Calculated properties

Within SevenNet-0 (machine-learned potential), an orthorhombic NbO₄Ti(010) slab (space group Cmmm) (10.2 Å thick) is found to have a surface energy per unit area of 0.61 J m-2.
a tetragonal Au₄In₂Rb(101) slab (space group I4/mcm) (12.1 Å thick) was studied in r2SCAN+SOC, where its vacuum work function equals 3.19 eV.
orthorhombic GeHfO₈SnW (space group Imm2) was studied in vdW-DF-cx, where its density of states within about 0.4 eV of the Fermi energy equals 0.232 states/eV per atom and its energy of mixing ΔE_mix (reference states: HfSn₂GeO₈ and HfW₂GeO₈, both in space group Immm) equals -0.799 meV atom⁻¹.
Within PET-OMat-S+D3(BJ) (machine-learned potential), WMoS2Te2 (space group Cm) is found to have a mean atomic volume of 21.4 Å³/atom.
Within PBEsol, an orthorhombic O₄TiW(100) slab (space group Pmn2₁) (5.7 Å thick) is found to have a calculated band gap of 0.30 eV.
Within LAK, a neutral vacant iron site (VFe) in tetragonal FeLaSi (space group P4/nmm) (simulation box of 24 atoms) is found to have a density of states within about 0.4 eV of the Fermi energy of 0.793 states/eV per atom.
Within PBEsol, orthorhombic In₂Sb₂Se₃Te₃ (space group Imm2) is found to have a mean atomic volume of 27.4 Å³/atom.
Experimentally, bulk GaAs (F-43m) has a band gap of 1.5 eV (0 K). Within HSE06@PBE, a zincblende gallium arsenide(110) slab (space group F4̄3m) (8.0 Å thick) is found to have a calculated band gap of 1.58 eV.
cubic Ca₄SeTe₃ (space group Pm3̄m) was studied in r2SCAN (remark: doubtful: it includes the strain energy of another functional's geometry), where its energy of mixing ΔE_mix (reference states: CaSe and CaTe, both in space group Fm3̄m) equals 33.71 meV atom⁻¹.
Within PBEsol, the (11-20) surface of Pb2SnCd2S5 (space group R3m) (6.0 Å film) is found to have a calculated band gap of 0.31 eV.
Cs3VCr2F12 (space group Amm2) was studied in PET-OMat-S (machine-learned potential), where its Hill shear modulus equals 15.91 GPa, its aggregate Young's modulus Y (VRH) equals 40.16 GPa, its Γ-point frequency of the computational cell's topmost phonon branch equals 584.4 cm⁻¹, its energy of mixing ΔE_mix (reference states: CsVF₄ and CsCrF₄, both in space group P6̄2m) equals 0.052 meV atom⁻¹, its Hill-averaged Poisson ratio equals 0.262 and its longitudinal sound velocity v_l (polycrystalline) equals 3.571 km s⁻¹.
orthorhombic HfMoO₈TiW (space group Pmmm) was studied in PBE, where its density ρ equals 7.469 g/cc, its average nearest-neighbor distance ⟨d_NN⟩ equals 2.016 Å, its length of lattice vector a equals 3.018 Å, its unit-cell parameter b equals 6.757 Å, its cell parameter along the c axis equals 6.915 Å and its W–neighbour distance averaged over the 6 closest atoms equals 2.018 Å.
Within HSE06@PBE, neutral antisite nitrogen on the phosphorus sublattice (NP) (site 1 of 2) in trigonal Al₆NP₅ (space group P31m) (simulation box of 36 atoms) is found to have a calculated largest energy gap near the Fermi level of 2.317 eV and a calculated ε(lowest unoccupied) − ε(highest occupied) of 2.317 eV.
Within r2SCAN+D3(BJ)-ATM, a neutral vacant zirconium site (VZr) in cubic Y₂Zr₂O₇ (yttrium zirconate) (space group Fd3̄m) (simulation box of 44 atoms) is found to have a net magnetic moment of the simulation cell (spin only) of 4 Bohr magnetons and a maximum local spin moment of 0.664 Bohr magnetons.
When FePt (P4/mmm) is measured, the net moment is 1.7 μB/atom. Within WC, L10 iron platinum (space group P4/mmm) is found to have a net magnetic moment μ of 1.60 μ_B/atom.
Within PBEsol, TaTiC2 (space group P4/mmm) is found to have an enthalpy of formation of -0.87 eV atom⁻¹.
Within MACE-MPA-0 (machine-learned potential), tetragonal Ge₅N₈Si (space group I4̄) is found to have an incompressibility of 187 GPa.
Antimony replacing tin (SbSn) (next to 4 Si) in rhombohedral Ge₃Si₅Sn₂ (space group R3m) (16.7% Sb doping) was studied in r2SCAN, where its density of states within about 0.4 eV of the Fermi energy equals 0.200 states/eV per atom.
Within PBE, a neutral vacant gallium site (VGa) in FeSi-type GaPt (simulation box of 32 atoms) (remark: doubtful) is found to have a density of states within about 0.4 eV of the Fermi energy of 0.365 states/eV per atom.
Within r2SCAN, the (11-20) surface of HfNbCrN3 (space group P3m1) (7.9 Å film) (remark: doubtful) is found to have a calculated band gap of 0.00 eV.
Measurements on MgSiN2 (wurtzite-type superstructure, orthorhombic, Pna21) find a band gap of 5.6 eV (powder, X-ray absorption and emission spectroscopy). chalcopyrite magnesium silicon nitride was studied in HSE06, where its calculated band gap equals 4.72 eV.
Experiment gives MnPt3 (Pm-3m) an ordered moment of 3.72 μB (for Mn, Mn site, incompletely ordered alloy, polarized neutron diffraction). Within vdW-DF-cx, L12 MnPt₃ is found to have a density of states within about 0.4 eV of the Fermi energy of 0.825 states/eV per atom, a spin polarization P close to the Fermi level of 28.98 % and a maximum local spin moment of 3.871 Bohr magnetons.
A (112̄0)-oriented surface of rhombohedral NaBiF₄ (sodium bismuth fluoride) (space group R3̄m) (6.0 Å thick) was studied in PBE (remark: doubtful: it includes the strain energy of another functional's geometry), where its surface energy per unit area equals 0.33 J m-2.
Within r2SCAN, neutral antisite niobium on the sodium sublattice (NbNa) in rhombohedral LiNaNbO₆Ta (space group R3) (simulation box of 40 atoms) is found to have a net magnetic moment of the simulation cell (spin only) of 2 Bohr magnetons and a maximum local spin moment of 0.875 Bohr magnetons.
Oxygen replacing nitrogen (ON) in rhombohedral CNZr₂ (space group R3̄m) (1 of 7 replaced) was studied in PBEsol, where its length of lattice vector a equals 3.263 Å, its cell parameter along the c axis equals 16.01 Å, its mean distance between the dopant and its 6 nearest neighbours equals 2.361 Å and its change in average atomic volume equals 0.033 %.
an orthorhombic BC₂P(110) slab (space group P222₁) (14.3 Å thick) was studied in PBEsol, where its average nearest-neighbor distance ⟨d_NN⟩ equals 1.656 Å, its distance between the top and bottom atomic planes of the slab equals 13.48 Å and its separation of the closest pair of atoms equals 1.482 Å.
Within r2SCAN, aluminum replacing silicon (AlSi) (site 4 of 5) in trigonal Si₅Sn (space group P3̄m1) (1 of 30 replaced) is found to have a ΔE_sub of 0.36 eV.
The (100) surface of SnGe5 (space group C2/m) (12.5 Å film, hydrogen-capped) was studied in HSEsol (remark: doubtful: the step to a band edge, which was taken from another method's bands, may not hold here), where its calculated E_g (direct) equals 0.852 eV.
A neutral Mo-on-S antisite in a sheet of MoS2 (36-atom cell) was studied in PBE, where its net magnetic moment of the simulation cell (spin only) equals 2 Bohr magnetons and its maximum local spin moment equals 1.680 Bohr magnetons.
A neutral gallium interstitial (Gaᵢ) in tetragonal BiGa₃P₂ (space group I4̄m2) (simulation box of 30 atoms) was studied in r2SCAN, where its calculated ε(lowest unoccupied) − ε(highest occupied) equals 0.000 eV.
As measured, the (100) surface of Ga2O3 (C2/m) has an electron affinity of 4 eV (single crystal, (100) face, photoemission spectroscopy). Within PBE, the (100) surface of beta-Ga2O3 (space group C2/m) (5.9 Å film) is found to have a CBM depth below vacuum of 4.52 eV.
Within PBEsol, orthorhombic CoGeNiSi (space group Pmm2) is found to have a mean atomic volume of 11.8 Å³/atom.